{"formula": "PtTiGe", "sg": "P4/nmm", "xc": "PET-OMAD-S (machine-learned potential)", "elastic constant C44 [GPa]": 42.04, "Poisson's ratio (Hill)": 0.370, "isotropic aggregate V_P [km/s]": 4.447, "speed of sound (shear waves, polycrystal) [km/s]": 2.022, "Debye temperature (elastic) [K]": 257.9}
{"formula": "SnCuNiPd", "sg": "Pmmm", "case": "+3.6% shear strain between [001] and [010]", "xc": "HSE06", "remark": "without LO-TO splitting", "highest Γ-point phonon frequency [cm-1]": 224}
{"formula": "RhIrSi₂", "sg": "P2₁/m", "case": "-0.5% biaxial strain in the (010) plane", "xc": "GGA-PBEsol", "atomic volume [Å³/atom]": 13.8}
{"formula": "Co4IrAl5", "sg": "P4/mmm", "xc": "MS-B86bl", "remark": "doubtful", "net magnetization [Bohr magnetons per atom]": 0.02}
{"formula": "AlNaSe₂", "sg": "I4̄2d", "xc": "GGA-PBEsol", "minimum optical phonon frequency ω_min at the Γ point (imaginary modes negative) [cm-1]": 55.01, "mean high-frequency relative permittivity": 4.869, "mean long-wavelength refractive index": 2.207, "Δn (n_e − n_o)": -0.005}
{"formula": "Co₄NbLu", "sg": "F4̄3m", "xc": "HSE06", "remark": "doubtful: it includes the strain energy of another functional's geometry", "E_f [eV/atom]": 0.42}
{"formula": "SrYAuS3", "sg": "Cmcm", "xc": "MACE-MPA-0+D3(BJ) (machine-learned potential)", "bulk modulus B_0 [GPa]": 59}
{"formula": "BeMgO2", "sg": "I-42d", "xc": "MACE-MPA-0 (machine-learned potential)", "elastic constant C44 [GPa]": 124.8, "Poisson's ratio (Hill)": 0.283, "isotropic aggregate V_P [km/s]": 9.242, "speed of sound (shear waves, polycrystal) [km/s]": 5.081, "Debye temperature (elastic) [K]": 800.6}
{"formula": "alpha-titanium trichloride", "case": "on the lattice of CrCl3", "xc": "r2SCAN+rVV10", "D(E) averaged from about 0.2 eV below to about 0.2 eV above E_F [states/eV per atom]": 0.688, "spin polarization around the Fermi energy [%]": 100, "maximum local spin moment [μB]": 0.863}
{"formula": "TiBi₂SrO₆", "sg": "R3", "xc": "GGA-PBEsol", "photon energy at which the absorption coefficient reaches 10 μm⁻¹ [eV]": 2.882, "reflectance at 589 nm [%]": 23.34, "index of refraction n for 589 nm light": 2.869, "extinction coefficient k at 589 nm": 0.000, "index of refraction n for 193 nm light": 1.714, "extinction coefficient k at 193 nm": 1.765}
{"formula": "MgTa2S4", "sg": "Pnnm", "xc": "HSE06", "calculated bandgap energy [eV]": 0.90}
{"formula": "Bi₂Ru", "sg": "C2/m", "xc": "r²SCAN", "atomic volume [Å³/atom]": 26.0}
{"formula": "Al8PAs3Sb4", "sg": "C2", "case": "+0.75% uniaxial strain along [010]", "xc": "GGA-PBEsol", "calculated min. direct gap [eV]": 1.190}
{"formula": "PtSn₂VTe₈", "sg": "P3̄m1", "xc": "r2SCAN+SOC", "D(E) averaged from about 0.4 eV below to about 0.4 eV above E_F [states/eV per atom]": 0.523, "maximum local spin moment [μB]": 2.035, "magnitude of the largest atomic orbital magnetic moment [μB]": 0.047}
{"formula": "TiSi2-type titanium digermanide", "case": "+1% biaxial strain in the (010) plane", "experiment": "unstrained TiGe2 (Fddd): band gap = 0 eV (metallic, no gap)", "xc": "PBEsol+DMFT", "calculated bandgap energy [eV]": 0.00}
{"formula": "V₂ZrC", "sg": "Cmcm", "case": "+1.2% biaxial strain in the (010) plane", "xc": "r²SCAN", "D(E) averaged from about 0.2 eV below to about 0.2 eV above E_F [states/eV per atom]": 0.700, "E_strain [meV atom⁻¹]": 4.745, "average in-plane normal stress (+ tensile, − compressive) [GPa]": 4.879}
{"formula": "CuTa₉", "sg": "Cmmm", "case": "at 3 GPa", "xc": "r2SCAN-L", "D(E) averaged from about 0.2 eV below to about 0.2 eV above E_F [states/eV per atom]": 1.237}
{"formula": "GaAl₃Au₂Rh₄Mn₂Ti₄", "sg": "Fmm2", "case": "-3% uniaxial strain along [010]", "xc": "HSEsol", "D(E) averaged from about 0.4 eV below to about 0.4 eV above E_F [states/eV per atom]": 0.271}
{"formula": "A15 molybdenum", "xc": "optB88-vdW", "D(E) averaged from about 0.2 eV below to about 0.2 eV above E_F [states/eV per atom]": 0.639}
{"formula": "ordered Zr₀.₅Ti₀.₅O₂", "sg": "Pmmm", "case": "+1.2% uniaxial strain along [010]", "xc": "SevenNet-l3i5 (machine-learned potential)", "atomic volume [Å³/atom]": 12.2}
{"formula": "Ru₃V₅", "sg": "P4/mmm", "case": "+0.75% biaxial strain in the (001) plane", "xc": "r²SCAN", "ε_⊥ (normal to the (001) plane) [%]": -0.601}
{"formula": "LiAlO2", "sg": "P63/mmc", "case": "at 8 GPa", "experiment": "LiAlO2 (P41212) at ambient pressure: volume = 10.43 Å³/atom (345 K, diffraction)", "xc": "GGA-PBEsol", "atomic volume [Å³/atom]": 9.3}
{"formula": "RhCo₅Mo₂", "sg": "Amm2", "case": "+1% biaxial strain in the (010) plane", "xc": "r²SCAN", "net magnetization [Bohr magnetons per atom]": 0.45}
{"formula": "CuAu₃", "sg": "P6₃/mmc", "xc": "r²SCAN", "density ρ [g/cm³]": 16.83, "average distance from each atom to its closest neighbor [Å]": 2.777, "unit-cell parameter a [Å]": 5.618, "c-axis lattice parameter [Å]": 4.725, "minimum nearest-neighbour distance for Au [Å]": 2.766}